First-principles data

formula; space group; system; theory; result; experiment
O16Sr2Te7; C2; -; HSE06; net magnetic moment 0.0 μB per atom; -
CuHfTe3Tl; Cmcm; -; HSE06; calculated least direct gap 0.48 eV; -
chalcopyrite As2BeSn; -; -; AMSET without the carriers' screening of phonons (r2SCAN's bands fitted to HSE06's, with spin-orbit coupling); "mobility of holes at 600 K by AMSET 138 cm²/(V s); peak power factor with holes at 600 K by AMSET 35.0 μW/(cm K²); Seebeck coefficient with 10¹⁹ holes per cm³ at 600 K by AMSET 341 μV/K; peak figure of merit with holes at 600 K for an assumed lattice 1.00; mobility of holes at 600 K by AMSET along the second-best axis 145 cm²/(V s); rate at which polar phonons scatter holes in the pure crystal at 600 K 29.2 per ps"; -
ordered Mg1.5Cd1.5Sb2; Pa-3; temperature: 300; Boltzmann equation in PET-MAD, on a structure that the potential relaxed and DFT didn't; "share of the lattice thermal conductivity that is tunnelling between modes at 300 K by the Boltzmann equation in a learned potential 37.93 %; share of the heat-carrying phonons' scattering that is by four-phonon collisions at 300 K by the Boltzmann equation in a learned potential 11.8 %; free path beyond which half of the heat is carried at 300 K by the Boltzmann equation in a learned potential 48.0 nm; lattice thermal conductivity along a at 300 K by the Boltzmann equation in a learned potential 0.55 W/(m K); lattice thermal conductivity along b at 300 K by the Boltzmann equation in a learned potential 0.55 W/(m K); lattice thermal conductivity along c at 300 K by the Boltzmann equation in a learned potential 0.55 W/(m K)"; -
Y3SiSe2; Immm; -; r2SCAN+rVV10; "density 5.16 g/cm³; energy above competing phases -7 meV/atom; cohesive energy 5.65 eV/atom; states at Fermi level 0.28 per eV per atom"; -
NbFeSb; F-43m; -; HSE06; "calculated least direct gap 2.12 eV; calculated band gap with spin-orbit coupling 1.25 eV"; band gap = 0.41 eV (room-temperature FTIR reflectance)
Cd3Cs2Te4; P4_2/mcm; -; r2SCAN+rVV10; "lattice thermal conductivity along a at 300 K by the Boltzmann equation in r2SCAN 0.75 W/(m K); lattice thermal conductivity along b at 300 K by the Boltzmann equation in r2SCAN 0.75 W/(m K); lattice thermal conductivity along c at 300 K by the Boltzmann equation in r2SCAN 0.54 W/(m K); free path beyond which half of the heat is carried at 300 K by the Boltzmann equation in r2SCAN 14.5 nm; mean lattice thermal conductivity with one isotope of each element at 300 K by the Boltzmann equation in r2SCAN 0.68 W/(m K); share of the heat-carrying phonons' scattering that is by four-phonon collisions at 300 K by the Boltzmann equation in r2SCAN 14.8 %"; -
InS (indium monosulfide); P6_3/mmc; -; r2SCAN; bulk modulus 22 GPa; -
Ca3K4LaMn8Sb4Sn4; P4mm; -; r2SCAN; formation energy -0.5 eV per atom; -
Ti6Be2C7; R-3m; -; r2SCAN; resistivity at 300 K 13 μΩ cm; -
SmN (samarium nitride); P6_3mc; -; r2SCAN, of the electrons alone, at long wavelengths; "birefringence 0.136; refractive index 2.602"; -
(310)-oriented FLi5Te4 surface; I-4; -; r2SCAN+rVV10; surface energy 0.2 J/m²; -
Ca2CuP3Zn2; P6_3/mmc; -; r2SCAN; "shear modulus 53 GPa; Young's modulus 129 GPa"; -
MgInAlTe4; I-4; -; HSE06; calculated band gap 2.2 eV; -
CsReO4 (cesium perrhenate); Cmc2_1; -; PBE0; calculated band gap 7.1 eV; -
Cu2La2O5; C2/c; -; r2SCAN+U; "largest atomic moment 0.63 μB; magnetisation 0.00 T; lead of parallel spins over the best other order -88.7 meV per magnetic atom"; -
O4TiV; Cm; -; r2SCAN+U; formation energy -2.9 eV per atom; -
BeO3Si; Ibam; temperature: 300, grain: 20; HSE06; "lattice thermal conductivity in its best direction at 300 K by the Boltzmann equation in HSE06 37.20 W/(m K); mean lattice thermal conductivity with one isotope of each element at 300 K by the Boltzmann equation in HSE06 31.21 W/(m K); share of the heat-carrying phonons' scattering that is by four-phonon collisions at 300 K by the Boltzmann equation in HSE06 9.5 %; free path beyond which half of the heat is carried at 300 K by the Boltzmann equation in HSE06 95.3 nm; lattice thermal conductivity along a at 300 K by the Boltzmann equation in HSE06 37.20 W/(m K); lattice thermal conductivity along b at 300 K by the Boltzmann equation in HSE06 25.69 W/(m K)"; -
Pm3Pd20P6; Fm-3m; -; linear response in r2SCAN; electron-phonon coupling λ in r2SCAN 0.55; -
Mg3N11Zr8; R-3m; -; r2SCAN; resistivity at 300 K 56 μΩ cm; -
CaCu2H2NiO10V2; P2_1; -; r2SCAN; formation energy -1.9 eV per atom; -
LiAlF4 (lithium tetrafluoroaluminate); P2_1/c; -; HSE06; calculated band gap 10.3 eV; -
(001)-oriented Ag2Ga2S3Te surface; C2; -; r2SCAN; surface energy 0.4 J/m²; -
Ca2ZrTiSi2O10; P-1; -; PBE0, of the electrons alone, at long wavelengths; "birefringence 0.128; refractive index 1.868"; -